How well do first-principles methods describe Pr2Co7B3 (P6/mmm)?

Volume. Calculations give 12.08 Å³/atom with r2SCAN. In the lab it is 12.15 Å³/atom (diffraction).